Calculated properties

| crystal | symmetry | system | functional | remark | result | measured |
|---|---|---|---|---|---|---|
| Ge$_3$Si$_{11}$ | I$\bar{4}$m2 | - | evGW0@PBEsol | - | computed band gap E$_g$ 0.79 eV | - |
| OsOBr$_2$ | Immm | - | vdW-DF-cx | - | average volume per atom 20.2 Å3/atom | - |
| CdHg$_2$ZnTe$_4$ | I$\bar{4}$ | - | MACE-MPA-0 (machine-learned potential) | - | C44 21.22 GPa; Poisson's ratio (Hill) 0.322; polycrystalline P-wave velocity 2.944 km s⁻¹; v$_t$ (polycrystal) 1.508 km s⁻¹; Debye temperature derived from elastic moduli 153.8 K | - |
| PbHg2ZnS4 | I-42m | - | PBEsol0+SOC | without LO-TO splitting | ω$_{max}$(Γ) 311 cm⁻¹ | - |
| Cu$_2$CoCrO$_4$ | C2/m | -1.2% isotropic strain within the (001) plane | PET-OMat-S (machine-learned potential) | - | average volume per atom 10.6 Å3/atom | - |
| Zn$_5$S$_2$Se$_3$ | I$\bar{4}$m2 | - | mBJ | - | computed lowest direct bandgap 3.039 eV | ZnS0.4Se0.6 (alloy, F-43m): band gap 2.83 eV (film, optical transmittance) |
| IrSbAs | P2$_1$/c | - | r2SCAN meta-GGA | - | computed lowest direct bandgap 1.024 eV | - |
| Au$_2$CuAl | Cmmm | - | DFT (PBEsol) | doubtful: it relaxed to a cell whose proportions differ from the given one's by over 8% | incompressibility 158 GPa | - |
| La2ZnGa | P4/mmm | - | DFT (PBEsol) | - | computed band gap E$_g$ 0.00 eV | - |
| CaZnIn$_5$ | P4/mmm | - | AM05 | - | average DOS within approximately ±0.2 eV of the Fermi level 0.401 states/eV per atom | - |
| stannite Cu$_2$ZnSiTe$_4$ | - | uniaxially strained by +0.75% along [110] | r2SCAN meta-GGA | - | computed lowest direct bandgap 0.540 eV | unstrained Cu2ZnSiTe4 (stannite, I-42m): band gap 1.47 eV (300 K, direct) |
| KGeP | R3m | - | DFT-LDA | - | formation energy per atom -0.37 eV per atom | - |
| MgGa$_4$O$_7$ | C2/c | 3 GPa | DD-r2SCANH | - | computed band gap E$_g$ 6.32 eV | - |
| Pb$_2$ZnSSe$_2$ | P$\bar{3}$m1 | - | DFT (PBEsol) | - | average volume per atom 23.9 Å3/atom | - |
| ZrSn2Se6 | C2/m | - | r2SCAN+rVV10 | without LO-TO splitting | ω$_{max}$(Γ) 252 cm⁻¹ | - |
| Mo$_6$AlSi | Pm$\bar{3}$ | - | r2SCAN meta-GGA | - | e-ph coupling constant 0.430; electronic mean free path ℓ at room temperature 6.470 nm | - |
| LaI3 | Cmcm | - | r2SCAN+D3(BJ) | - | lattice parameter along the a axis 4.434 Å; lattice parameter b 14.10 Å; c-axis lattice parameter 10.09 Å; ρ 5.469 g/cm^3; average nearest-neighbour interatomic distance 3.248 Å; average bond length from I to its 2 closest atoms 3.267 Å | a = 4.37 Å (powder, Debye-Scherrer X-ray diffraction, on the paper's own axes), density 5.63 g/cm³ |
| ZnInAl$_3$ | Cm | - | HSEsol | - | computed band gap E$_g$ 0.00 eV | - |
| Hf$_2$SnSe$_4$Te$_2$ | P3m1 | - | r2SCAN+rVV10 | - | average DOS within approximately ±0.2 eV of the Fermi level 0.147 states/eV per atom; arithmetic mean of the Voigt and Reuss shear moduli 18.23 GPa; aggregate Young's modulus Y (VRH) 45.63 GPa; C11 97.56 GPa; C12 25.93 GPa; C13 9.43 GPa | - |
| CaMg$_2$CdO$_4$ | Cmmm | -3% isotropic strain within the (001) plane | vdW-DF2 | - | average volume per atom 12.2 Å3/atom | - |
| TaW$_2$MoSi$_8$ | Cmmm | - | PET-OMat-S (machine-learned potential) | - | arithmetic mean of the Voigt and Reuss shear moduli 152.5 GPa; aggregate Young's modulus Y (VRH) 365.3 GPa; Poisson's ratio (Hill) 0.198; polycrystalline P-wave velocity 6.843 km s⁻¹; v$_t$ (polycrystal) 4.199 km s⁻¹; Debye temperature derived from elastic moduli 573.8 K | - |
| La$_2$Au | P$\bar{3}$m1 | - | r2SCAN meta-GGA | doubtful | average v$_F$ 3.065 10⁵ m/s | - |
| ScTaP2 | R-3m | - | HSE06 hybrid DFT | without LO-TO splitting | ω$_{max}$(Γ) 386 cm⁻¹ | - |
| SrYNO | P4/mmm | - | MACE-MPA-0 (machine-learned potential) | - | C44 76.86 GPa; Poisson's ratio (Hill) 0.199; polycrystalline P-wave velocity 6.446 km s⁻¹; v$_t$ (polycrystal) 3.951 km s⁻¹; Debye temperature derived from elastic moduli 513.8 K | - |
| Ti4Ni4In2BiSb | I-4 | -1.5% biaxial strain in the (001) plane, other dimensions held | HSEsol | - | lowest zone-center optical phonon frequency (negative if imaginary) 98.16 cm⁻¹ | - |
| CsLiHfBr$_4$Cl$_2$ | C2 | - | rev-vdW-DF2 | doubtful | m$_h$* (harmonic average over directions) 6.690 m_0 | - |
| SrIrZnGa | R3m | - | r2SCAN meta-GGA | - | average DOS within approximately ±0.2 eV of the Fermi level 0.522 states/eV per atom; average v$_F$ 4.624 10⁵ m/s; direction-averaged ω$_p$ 4.332 eV; Drude plasma frequency for light polarized in the basal plane 5.204 eV; product of resistivity and electron mean free path, averaged over directions 17.10 10⁻¹⁶ Ω m²; ρλ figure of merit for basal-plane transport 12.17 10⁻¹⁶ Ω m² | - |
| CaPd$_2$PGe | I4mm | - | HISS | - | computed band gap E$_g$ 0.00 eV | - |
| BaSrBiSbO$_6$ | Cm | - | r2SCAN meta-GGA | - | formation energy per atom -2.22 eV per atom | - |
| Ta$_6$NiPt$_3$ | Amm2 | -0.75% isotropic strain within the (100) plane | r2SCAN meta-GGA | - | lowest zone-center optical phonon frequency (negative if imaginary) 23.54 cm⁻¹ | - |
| V$_4$AlC$_2$P | P$\bar{6}$m2 | - | PBEsol+DMFT | - | highest long-lived on-site d-electron moment in the paramagnetic (PM) phase 0.122 Bohr magnetons; largest instantaneous d-shell magnetic moment 1.780 Bohr magnetons; quasiparticle mass enhancement 1/Z 1.197 | - |
| Rh$_5$Pb$_3$ | Cmmm | - | PET-OMat-S (machine-learned potential) | - | arithmetic mean of the Voigt and Reuss shear moduli 38.61 GPa; aggregate Young's modulus Y (VRH) 105.9 GPa; Poisson's ratio (Hill) 0.371; polycrystalline P-wave velocity 3.760 km s⁻¹; v$_t$ (polycrystal) 1.703 km s⁻¹; Debye temperature derived from elastic moduli 219.3 K | - |